DFT results

With PET-OMat-S (machine-learned potential), we obtain for tetragonal Co₂Rh (I4/mcm) a lowest optical phonon at the zone centre (negative if imaginary) of -61.48 cm⁻¹.
Calculations on tetragonal tantalum dioxyfluoride (P4/mmm) (-1.5% [110] uniaxial strain) with HSE06@PBE yield a calculated band gap of 3.41 eV. Measurements on unstrained TaO2F (Pm-3m) find an optical gap of 4.1 eV (powder, diffuse reflectance).
Calculations on rhombohedral InGa₂AlO₆ (R3) (+2% [0001] uniaxial strain) with DFT (PBE) yield a mean transverse strain of -0.386 %.
Calculations on SnAsGe2 (Pmm2) with DFT-LDA yield a volume of 20.6 Å³ per atom.
Calculations on GaN (P63/mmc) with DFT-LDA yield an energy relative to the wurtzite structure of 589.4 meV/atom.
Calculations on monoclinic LiLa₂RuO₆ (P2₁/c) ((010) in-plane biaxial strain of -2.25%, no out-of-plane cell relaxation) with TPSS yield a hole mass (harmonic mean over directions) of 2.160 m_e and a largest spin moment on one atom of 1.900 μB. Experiment gives unstrained LiLa2RuO6 (P21/c) an ordered moment of 2.2 μB (powder, for Ru, neutron diffraction).
With SevenNet-l3i5 (machine-learned potential), we obtain for PtAuHg2Ge2 (R-3m) (remark: without LO-TO splitting) a highest zone-center phonon frequency of 136 cm⁻¹.
With DFT (r2SCAN), we obtain for barium-I a density of states within about 0.2 eV of the Fermi level of 1.237 states/eV per atom, a mean Fermi velocity of 3.954 10⁵ m/s, a shear modulus (Hill average) of 6.15 GPa, a Young's modulus (Hill average) of 14.91 GPa, an elastic constant C11 of 13.02 GPa and an elastic constant C12 of 6.47 GPa. Experiment gives it a shear modulus of 4.86 GPa (bcc, 298 K, annealed), a Young's modulus of 12.7 GPa (293 K, low reliability), a C11 of 12.6 GPa (single crystal) and a C12 of 8 GPa (single crystal).
Calculations on trigonal VSn₂S₅Se (P3m1) (ε = -2.4% along [11̄00], all other strain components zero) with rev-vdW-DF2 yield a density of states within about 0.2 eV of the Fermi level of 0.207 states/eV per atom, a spin polarisation near the Fermi level of 89.20 %, a largest spin moment on one atom of 1.144 μB, an energy relative to the unstrained cell of 5.132 meV/atom and a uniaxial stress, positive in tension of -3.131 GPa.
Calculations on cubic barium hexaboride (Pm3̄m) with DFT (PBEsol) yield a lattice constant a of 4.242 Å, a density of 4.398 g/cm³, a mean distance to the nearest neighbour of 1.933 Å, a shortest distance from B to its first shell of neighbours of 1.734 Å and a longest distance from B to its first shell of neighbours of 1.773 Å. Measurements on it find a = 4.289 Å (cubic) and a density of 4.26 g/cm³ (CaB6 type).
With DFT (r2SCAN), we obtain for rhombohedral Mo₃Cr₃Pb₂ (R32) (remark: doubtful) a density of states within about 0.2 eV of the Fermi level of 0.628 states/eV per atom, a spin polarisation near the Fermi level of 70.51 % and a largest spin moment on one atom of 2.958 μB.
Calculations on GeZr2O6 (C222) (on the lattice of GeTi2O6) with DFT-LDA (remark: doubtful) yield a hole mass (harmonic mean over directions) of 3.582 m_e.